Simulation summary

Q: What does revPBE+D3(BJ) give for sphalerite-type cadmium telluride (+3% isotropic strain within the (001) plane)?
A: The volume is 34.6 Å³/atom.
Experimentally, unstrained CdTe (F-43m) has a volume of 34.01 Å³/atom (diffraction).

Q: What does DFT (PBE) give for carbon in Fd3̄m (under an applied pressure of 6 GPa) (remark: without LO-TO splitting)?
A: The highest zone-center phonon frequency is 1310 cm-1.
Experiment gives C (diamond, Fd-3m) at ambient pressure a highest zone-centre phonon of 1332 cm⁻¹ (single crystal, Raman).

Task: estimate the WC result for AgCuAl2 in Fm-3m.
Answer: volume 14.6 Å³/atom

Q: What does PET-OMAD-S (machine-learned potential) give for AgMo₃ in P4/mmm?
A: The volume is 15.7 Å³/atom.